[PET-MAD-S 1.6 (machine-learned potential)] InAl2P2As [#156]: lowest optical phonon at the zone centre (negative if imaginary) = 58.45 cm⁻¹, mean lattice thermal conductivity at 300 K = 24.65 W/(m K), lattice thermal conductivity across the c axis at 300 K = 29.80 W/(m K), lattice thermal conductivity along the c axis at 300 K = 14.37 W/(m K), mean lattice thermal conductivity at 300 K with a single isotope of each element = 24.68 W/(m K)
[DFT-PBEsol] spinel HgAl2S4: mean electron effective mass = 0.13 electron masses
[DFT (r2SCAN)] W [Im-3m], +2% biaxial strain in the (111) plane, other dimensions held: calculated band gap = 0.00 eV [measured: unstrained W (Im-3m): band gap 0 eV (a metal, no gap)]
[HSE03] SnSiO4 [#82]: calculated band gap = 4.78 eV